{"formula": "monoclinic PtIr₂NiSi₄", "sg": "Pm, no. 6", "xc": "PET-OMat-S (machine-learned potential)", "enthalpy of formation [eV/atom]": -0.65}
{"formula": "monoclinic Cr₃As₂Sb", "sg": "Pm, no. 6", "xc": "DFT-PBE", "enthalpy of formation [eV/atom]": -0.05}
{"formula": "hexagonal FeHI", "sg": "P6₃/mmc, no. 194", "xc": "DFT (LDA)", "remark": "not the ground state", "net magnetization [μB/atom]": 0.80}
{"formula": "4H-tin(IV) selenide", "measured": "SnSe2 (CdI2 type (C6), P-3m1): band gap = 1.0 eV (indirect)", "xc": "HSEsol", "calculated bandgap energy [eV]": 0.70}
{"formula": "CdZn5O6", "sg": "Cm", "xc": "DFT-PBE", "CBM effective mass [m_0]": 0.10}
{"formula": "tetragonal CuBS₂", "sg": "I4̄2d, no. 122", "case": "(001) plane strained biaxially by +2.4%, remaining dimensions unchanged", "xc": "GLLB-SC", "directionally averaged hole effective mass (harmonic mean) [m_0]": 0.610}
{"formula": "TaB2", "sg": "P6/mmm", "case": "on the lattice of VB2", "xc": "DFT-PBE", "ρλ figure of merit for basal-plane transport [10⁻¹⁶ Ω m²]": 6.144, "ρλ along the c-axis [10⁻¹⁶ Ω m²]": 5.144}
{"formula": "YRe2SiC", "sg": "Cmcm", "case": "-1.5% uniaxial strain along [100]", "xc": "DFT-PBE", "density of states N(E) averaged over approximately E_F ± 0.2 eV [states/eV per atom]": 0.454}
{"formula": "monoclinic ZrSi₅N₈", "sg": "Pm, no. 6", "xc": "GFN1-xTB (tight binding)", "directionally averaged hole effective mass (harmonic mean) [m_0]": 2.101, "G_H [GPa]": 52.48, "aggregate Young's modulus Y (VRH) [GPa]": 141.3, "ν_H": 0.346, "longitudinal wave velocity of the polycrystalline aggregate [km s⁻¹]": 8.111}
{"formula": "trigonal Sr₂In₂AlPb", "sg": "P3m1, no. 156", "xc": "DFT-PBE", "density of states N(E) averaged over approximately E_F ± 0.2 eV [states/eV per atom]": 0.545}
{"formula": "In3PAs2", "sg": "I-4m2", "measured": "In3PAs2 (alloy, F-43m): band gap = 0.7 eV (0 K, transmission edge and photoluminescence)", "xc": "LAK", "calculated direct band gap [eV]": 0.574}
{"formula": "tetragonal V₆PtPd", "sg": "P4/mmm, no. 123", "xc": "DFT-r2SCAN", "remark": "doubtful: it includes the strain energy of another functional's geometry", "enthalpy of formation [eV/atom]": -0.19}